Calculated properties

Task: estimate the PBEsol result for the Y-Zr-Zn compound Y2ZrZn3 in P-3m1, trigonal.
Answer: density of states N(E) averaged over approximately EF ± 0.2 eV 1.044 states/eV per atom, G_Hill 34.85 GPa, Young's modulus (Voigt–Reuss–Hill average) 91.18 GPa, elastic modulus C11 140.3 GPa, elastic modulus C12 55.91 GPa and elastic modulus C13 43.50 GPa

Task: estimate the HSE06 result for Al3AsP2 in P3m1, trigonal.
Answer: calculated max. energy gap near EF 2.068 eV and calculated energy gap between occupied and unoccupied states 2.068 eV

Task: estimate the EV93 result for CdPb2STe2(11-20) surface in P-3m1, trigonal (slab thickness = 4.3 Å).
Answer: E_vac − E_VBM 4.59 eV

Task: estimate the optB88-vdW result for a Ta-for-In substitution in damiaoite (In2Pt) (substituted fraction x = 1/16) (remark: doubtful: it includes the strain energy of another functional's geometry).
Answer: ΔE_sub 0.75 eV

Task: estimate the HSEsol result for a (101)-oriented surface of Ta-Mo compound Ta5Mo2 in I4/mmm, tetragonal (slab thickness = 9.6 Å).
Answer: calculated Eg 0.00 eV

Task: estimate the r2SCAN result for a (001)-oriented surface of La-In compound La2In in Pnma, orthorhombic (slab thickness = 9.8 Å).
Answer: density of states N(E) averaged over approximately EF ± 0.2 eV 1.069 states/eV per atom

Q: What does HISS give for the (101) surface of Ti3MoCo2 in P4/mmm (8.6 Å film)?
A: The calculated Eg is 0.00 eV.

Q: What does PBEsol give for a neutral Nb vacancy (site 4 of 5) in Nb11W in Immm (36-atom cell, Nb-rich)?
A: The defect formation enthalpy ΔHf is 2.97 eV.

Task: estimate the HISS result for a (110)-oriented surface of strontium rhenium fluoride SrReF6 in Fm-3m, cubic (slab thickness = 9.2 Å).
Answer: maximum local spin moment 1.813 μ_B

Q: What does HSE06 give for an In-for-Ga substitution (site 3 of 4) in Ga3PSb2 in R3, rhombohedral (substituted fraction x = 1/24)?
A: The ΔE_sub is 0.43 eV.

Q: What does HSE06 give for CsCN4O2 in P-1?
A: The calculated Eg is 2.68 eV.

Q: What does PBEsol give for the titanium tantalum germanide Ti2TaGe2 in P4/mbm, tetragonal?
A: The volume is 15.7 A^3/atom.

Q: What does PBEsol give for the sodium mercury fluoride Na2HgF4 in C2/m, monoclinic?
A: The formation energy is -2.15 eV per atom.

Q: What does HSE06 give for Mn substituting for Al in γ′-Ni3Al in Pm-3m (1 in 8)?
A: The density of states N(E) averaged over approximately EF ± 0.4 eV is 0.229 states/eV per atom, the degree of spin polarisation around EF is 3.22 %, the cell spin magnetic moment is 14.47 μ_B and the maximum local spin moment is 4.020 μ_B.

Task: estimate the r2SCAN result for a P-for-Si substitution in Al2SeSi in I-42d, tetragonal (substituted fraction x = 1/8).
Answer: unit-cell parameter a 5.711 angstrom, cell length c 11.37 angstrom, mean distance between the dopant and its 4 nearest neighbours 2.387 angstrom and volume change per atom -1.133 %

Q: What does HSE12s give for a substitutional Li dopant in rhombohedral antimony (substituted fraction x = 1/32)?
A: The density of states N(E) averaged over approximately EF ± 0.4 eV is 0.207 states/eV per atom.

Task: estimate the vdW-DF2 result for a neutral Sc vacancy (site 2 of 2) in Sc6ZnSe5 in C2/m (36-atom cell, from the pure elements) (remark: doubtful: it includes the strain energy of another functional's geometry).
Answer: defect formation enthalpy ΔHf 0.74 eV

Task: estimate the r2SCAN result for the tantalum niobium telluride Ta4NbTe4 in I4/m, tetragonal (remark: doubtful: it relaxed to a cell whose proportions differ from the given one's by over 8%).
Answer: calculated Eg 0.00 eV

Q: What does optB88-vdW give for a (100)-oriented surface of strontium iron boride SrFeB in P4/nmm, tetragonal (slab thickness = 5.5 Å)?
A: The density of states N(E) averaged over approximately EF ± 0.2 eV is 0.901 states/eV per atom, the degree of spin polarisation around EF is -32.15 % and the maximum local spin moment is 1.010 μ_B.

Task: estimate the r2SCAN result for a Ge-for-Ga substitution in Nb-Zn-Ga compound NbZn2Ga in P4/mmm, tetragonal (substituted fraction x = 1/8).
Answer: density of states N(E) averaged over approximately EF ± 0.4 eV 0.216 states/eV per atom

Q: What does HSE06 give for the cadmium zinc sulfide Cd3Zn2S5 in Imm2, orthorhombic?
A: The calculated minimum direct energy gap is 2.408 eV.

Q: What does PET-OMat-S (machine-learned potential) give for a neutral K vacancy (10-fold site) in K2P3 in Fddd (40-atom cell, K-rich)?
A: The defect formation enthalpy ΔHf is 1.37 eV.

Q: What does vdW-DF-C09 give for an As-for-Al substitution in vanadium aluminum carbide MAX phase (substituted fraction x = 1/8)?
A: The density of states N(E) averaged over approximately EF ± 0.4 eV is 0.561 states/eV per atom.

Task: estimate the PET-OMat-S (machine-learned potential) result for a (101)-oriented surface of Co-Ni compound Co2Ni in I41/amd, tetragonal (slab thickness = 10.3 Å).
Answer: specific surface energy 2.66 J/m2

Q: What does HSE12 give for a Mo-for-Ti substitution (8-fold site) in titanium copper antimonide Ti5CuSb3 in P63/mcm, hexagonal (substituted fraction x = 1/20)?
A: The density of states N(E) averaged over approximately EF ± 0.4 eV is 0.394 states/eV per atom.

Q: What does N12 give for a Mo-for-Cr substitution in barium chromate in I41/a, tetragonal (substituted fraction x = 1/10)?
A: The calculated max. energy gap near EF is 2.668 eV and the calculated energy gap between occupied and unoccupied states is 2.668 eV.
Experiment gives undoped BaCrO4 (Pnma) a band gap of 2.63 eV (powder, UV-visible diffuse reflectance).

Task: estimate the r2SCAN+SOC result for Zn substituting for Mg in Mg2TaPt3 in P4/mmm (1 in 8).
Answer: density of states N(E) averaged over approximately EF ± 0.4 eV 0.408 states/eV per atom

Task: estimate the PBEsol result for the (100) surface of HfTa2Nb2C5 in C2/m (10.6 Å film).
Answer: specific surface energy 2.61 J/m2

Task: estimate the r2SCAN result for BInSb2(11-20) surface in P3m1, trigonal (slab thickness = 6.1 Å).
Answer: conduction band minimum below the vacuum level 3.87 eV

Q: What does MACE-MPA-0 (machine-learned potential) give for the Co-Cu-Al compound Co2CuAl2 in I4/mmm, tetragonal (remark: doubtful: it relaxed to a cell whose proportions differ from the given one's by over 8%)?
A: The G_Hill is 61.64 GPa, the Young's modulus (Voigt–Reuss–Hill average) is 163.1 GPa, the elastic modulus C11 is 178.8 GPa, the elastic modulus C12 is 145.6 GPa, the elastic modulus C13 is 129.6 GPa and the elastic modulus C33 is 218.6 GPa.

Task: estimate the SevenNet-0 (machine-learned potential) result for the zinc indium fluoride ZnInF6 in R-3, rhombohedral.
Answer: volume 15.4 A^3/atom

Task: estimate the PBEsol result for the (11-20) surface of PdNiCu2 in R-3m (3.9 Å film).
Answer: specific surface energy 2.06 J/m2